Calculated properties

| Crystal | Symmetry | Case | experiment | Theory | Remark | Result |
|---|---|---|---|---|---|---|
| ZnCo2As | #225 | - | - | PBE | - | density of states within about 0.2 eV of the Fermi level 0.483 states/eV per atom; mean Fermi velocity 4.087 10⁵ m/s; spin polarisation near the Fermi level 25.32 %; largest spin moment on one atom 0.725 μB |
| westerveldite (iron arsenide) | - | -1.5% (100) biaxial strain | - | PBEsol | doubtful | density of states within about 0.2 eV of the Fermi level 0.302 states/eV per atom |
| ordered Ga0.5Al0.5Sb | #160 | +2% (0001) biaxial strain | - | LDA | - | volume 28.9 Å³/atom |
| AlSc2N3 | #12 | - | - | PBEsol | doubtful | mean electron effective mass 0.30 m_e |
| TiCo | #221 | - | - | LAK | doubtful | volume 14.1 Å³/atom |
| Ga5AlAs6 | P3m1 | - | - | PBE | - | mean electron effective mass 0.02 m_e |
| W2CSi | #166 | under 3 GPa pressure | - | r²SCAN | - | change in volume -1.090 % |
| Pb3Se2Te | #164 | +0.75% (0001) biaxial strain | - | MACE-MPA-0 (machine-learned potential) | - | energy relative to the unstrained cell 0.646 meV/atom; mean in-plane stress, positive in tension 0.431 GPa |
| PdPtFeMn | #65 | -1% (001) biaxial strain | - | PBEsol | - | longest distance from Mn to its first shell of neighbours 2.744 Å; strain normal to the (001) plane 0.696 % |
| WMoMgBaO8 | #82 | - | - | PBEsol | doubtful | hole mass (harmonic mean over directions) 1.879 m_e |
| SnCd2GeO6 | #146 | using the Zn2SnGeO6 cell parameters | - | HSE06@PBE | - | calculated band gap 2.94 eV |
| VCsBr3 | #194 | +3% biaxial strain parallel to (0001), zero out-of-plane strain | - | PET-OMat-S+D3(BJ) (machine-learned potential) | - | energy relative to the unstrained cell 5.870 meV/atom; mean in-plane stress, positive in tension 0.909 GPa |
| ordered Sc0.8Al0.2N | #166 | - | - | MACE-MPA-0+D3(BJ) (machine-learned potential) | without LO-TO splitting | highest zone-center phonon frequency 688 cm-1 |
| PtHfSi | #62 | +1% (001) biaxial strain | - | PBEsol | - | energy relative to the unstrained cell 3.526 meV/atom; mean in-plane stress, positive in tension 3.581 GPa |
| NiIrFe2 | #123 | - | - | PBEsol | - | density of states within about 0.2 eV of the Fermi level 1.091 states/eV per atom; spin polarisation near the Fermi level -57.42 %; largest spin moment on one atom 3.096 μB |
| ferroelectric LiNbO3 | R3c | - | band gap = 4.0 eV (trigonal) | AM05 | - | calculated band gap 3.43 eV |
| Sn3Si2GeSe12 | #3 | under 2.5 GPa pressure | - | PBE | - | calculated smallest direct gap 0.782 eV |
| aluminum nitride | - | -0.75% (0001) biaxial strain | unstrained AlN (P63mc): volume = 10.43 Å³/atom (diffraction) | PBE | - | volume 10.5 Å³/atom |
| Nb2SnBa3O9 | #123 | - | - | r²SCAN | - | density 6.844 g/cm³; mean distance to the nearest neighbour 2.220 Å; lattice constant a 4.104 Å; lattice constant c 12.40 Å; mean distance from the Sn site to its 6 nearest neighbours 2.061 Å |
| TaCSi | #153 | - | - | PET-OMat-S (machine-learned potential) | - | elastic constant C11 121.9 GPa; elastic constant C12 318.3 GPa; elastic constant C13 148.6 GPa; elastic constant C33 368.4 GPa; elastic constant C44 96.42 GPa |
| NiPt3GeSi3 | #6 | -2% [100] uniaxial strain | - | PBEsol | - | longest distance from Ge to its first shell of neighbours 2.766 Å; mean transverse strain 0.683 % |
| TaPtAl2 | I4/mmm | on the lattice of TaNiAl2 | - | PBE | - | density of states within about 0.2 eV of the Fermi level 0.487 states/eV per atom; mean Fermi velocity 4.142 10⁵ m/s |
| As | Pm-3m | - | - | r²SCAN+D3(BJ) | doubtful: it includes the strain energy of another functional's geometry | energy relative to the Cmce structure 99.02 meV/atom |
| Li4GeCS6 | #8 | - | - | PBE+D3(BJ) | doubtful: it includes the strain energy of another functional's geometry | formation energy -0.74 eV/atom |
| IrRuSi4 | #123 | - | - | PBE | - | volume 15.4 Å³/atom |
| L10 FeNi | #123 | - | Fe0.5Ni0.5 (alloy, Fm-3m): saturation moment per atom = 1.69 μB (experimental value quoted from Swartzendruber et al.) | r²SCAN | - | net magnetic moment 1.71 μB/atom |
| Ga2AsSb | P-4m2 | on the lattice of In2AsSb | - | PBE | - | bulk modulus 15 GPa |
| C14 Fe2Hf | - | under 15 GPa pressure | - | PBE | - | change in volume -7.699 % |
| cubic SrTiO3 | Pm-3m | -3% biaxial strain in the (111) plane | unstrained SrTiO3 (Pm-3m): smallest direct gap = 3.74 eV (photoelectrolysis quantum efficiency) | GW (G0W0@PBEsol) | - | calculated smallest direct gap 3.622 eV |
| NiTiZrSi3 | #38 | - | - | PET-OMat-S (machine-learned potential) | - | formation energy -0.54 eV/atom |
| silicon | - | - | Poisson's ratio = 0.28 (diamond cubic, 300 K, (100) orientation), microindentation hardness = 1150 kgf/mm², or 11.28 GPa, longitudinal speed of sound = 9.04 km/s, transverse speed of sound = 5.35 km/s (298 K, isotropic average from elastic moduli), Debye temperature = 640 K (diamond, 300 K) | PBE | - | Poisson's ratio (Hill average) 0.214; Vickers hardness (empirical estimate) 9.450 GPa; longitudinal speed of sound in a polycrystal 8.684 km/s; transverse speed of sound in a polycrystal 5.239 km/s; elastic Debye temperature 630.6 K |
| WTeMo2O12 | #75 | - | - | PBEsol | - | volume 13.2 Å³/atom |